Simulation summary

Formula	Symmetry	System	Theory	Remark	Result	experiment
AgIn2PSe2	I-4m2	-	optPBE-vdW	-	elastic stiffness constant C44 17.83 GPa; VRH Poisson's ratio 0.354; aggregate compressional wave velocity VP 3.649 km s⁻¹; S-wave velocity of the polycrystalline material 1.733 km s⁻¹; Debye temperature ΘD from the average sound velocity 190.0 K	-
C3Si5	R3m, rhombohedral	-	SCAN	-	calculated Eg 0.0 eV	-
CuIrMg4	I422, tetragonal	-	HSE06	-	lowest optical-branch frequency at the BZ center (negative for an imaginary mode) 96.42 cm-1	-
AcInS2	P21/m	-	PBEsol	without LO-TO splitting	top zone-centre optical mode 267 cm-1	-
In2Ga3PAs4	R3m	-	HSE06	-	volume 25 Å^3/atom	-
Ag2ZnSiS4	Pc	-3% uniaxial strain along [001], other dimensions held	MACE-MPA-0 (machine-learned potential)	-	strain energy per atom 5.007 meV atom⁻¹; σ_uniaxial (tensile > 0) -2.483 GPa	-
AgBa2CIr	P4/mmm, tetragonal	-	MACE-MPA-0 (machine-learned potential)	-	formation enthalpy -0.2 eV per atom	-
HfSn2Se6	R-3	-	rVV10	-	volume 27 Å^3/atom	-
Se4Sr5Te	Immm, orthorhombic	-	HSE06	-	lowest optical-branch frequency at the BZ center (negative for an imaginary mode) 57.09 cm-1	-
BiTaTi2	P4/mmm, tetragonal	-	HSE12s	-	Debye temperature ΘD from the average sound velocity 329.9 K	-
Cd8S6SeTe	R3m, rhombohedral	under uniaxial strain of -2% in the [0001] direction	PET-OMAD-S (machine-learned potential)	-	volume 26 Å^3/atom	-
rock-salt SrO	Fm-3m	+3.6% shear strain between [001] and [110]	sX-LDA	-	calculated Eg (direct) 4.448 eV; strain energy per atom 4.275 meV atom⁻¹; shear component of the stress tensor 2.155 GPa	unstrained SrO (NaCl structure, Fm-3m): smallest direct gap = 5.79 eV (2 K, at X)
CaO2 (calcium peroxide)	Immm, orthorhombic	(100) in-plane biaxial strain of -1.5%	DSH	-	calculated Eg (direct) 6.979 eV	-
AlAs4In3	R3m, rhombohedral	under uniaxial strain of +2.4% in the [11-20] direction	r2SCAN	-	strain energy per atom 3.961 meV atom⁻¹; σ_uniaxial (tensile > 0) 1.938 GPa	-
Au3Pd	Pmm2, orthorhombic	-	HSE06	doubtful: it includes the strain energy of another functional's geometry	formation enthalpy -0.1 eV per atom	Au3Pd (alloy, Fm-3m): formation enthalpy = -32 kJ/mol, or -0.082 eV/atom (298 K, direct reaction calorimetry)
NaC (sodium carbide)	Immm, orthorhombic	-	HSE06	-	calculated Eg (direct) 4.838 eV	-
hexagonal tricobalt nitride	-	-	PBEsol	-	density of states within about 0.2 eV of the Fermi energy 1.204 states/eV per atom; spin polarisation of the electronic states near the Fermi level -42.99 %; largest local spin magnetic moment μ_spin 0.841 μ_B	-
Ca2PbSb2	Immm, orthorhombic	-	BEEF-vdW	-	density of states within about 0.2 eV of the Fermi energy 0.403 states/eV per atom	-
H6KNaRbRh	P3m1, trigonal	-	PBEsol	-	static dielectric constant ε0 6	-
Cd2CuInSe4	Cm, monoclinic	(010) in-plane biaxial strain of +1%	SevenNet-0 (machine-learned potential)	-	volume 28 Å^3/atom	-
Ge4AsP3	I4mm	at 9 GPa	MACE-MPA-0 (machine-learned potential)	-	lowest optical-branch frequency at the BZ center (negative for an imaginary mode) 81.61 cm-1	-
LaMg6Al2	P4/mmm	-	r2SCAN	-	ρ 2.676 g/cm3; mean NN distance 2.891 Å; lattice parameter a 4.545 Å; lattice parameter c 10.17 Å; average nearest-neighbor distance at the 16-coordinate La site 3.572 Å	-
Ag2PdY3	P-3m1, trigonal	fixed Y3PdZn2 cell	HSE06	-	calculated Eg 0.0 eV	-
AlN3ScY	P3m1, trigonal	ε = +1.6% along [1-100], all other strain components zero	HSE06	-	calculated Eg 1.4 eV	-
half-Heusler AsCoTi	F-43m, cubic	external pressure of 16 GPa	PBEsol	-	volume 13 Å^3/atom	-
B2C2Ca	I4/mcm, tetragonal	-	LDA	-	calculated Eg (direct) 0.703 eV	-
MgSe2Sn	P63mc, hexagonal	-	LDA	-	formation enthalpy -0.7 eV per atom	-
GaInSe3	P21/m, monoclinic	-	rVV10	-	modulus of rigidity (Hill average) 9.18 GPa; Young's modulus (Voigt–Reuss–Hill average) 24.71 GPa; VRH Poisson's ratio 0.347	-
D022 Ni3V	-	under +1.12% shear between [100] and [001]	PET-OMat-S (machine-learned potential)	without LO-TO splitting	top zone-centre optical mode 268 cm-1	-
CaHf2O7Zr	C2, monoclinic	(001) in-plane biaxial strain of +2%	r2SCAN+rVV10	-	strain energy per atom 6.903 meV atom⁻¹; average in-plane stress (tensile positive) 3.568 GPa	-
Sc2RuMg2	I4/mmm	-	PET-OMat-S (machine-learned potential)	without LO-TO splitting	top zone-centre optical mode 297 cm-1	-
Al3GeRu4	Im-3m, cubic	-	r2SCAN	-	bulk modulus B0 232 GPa	-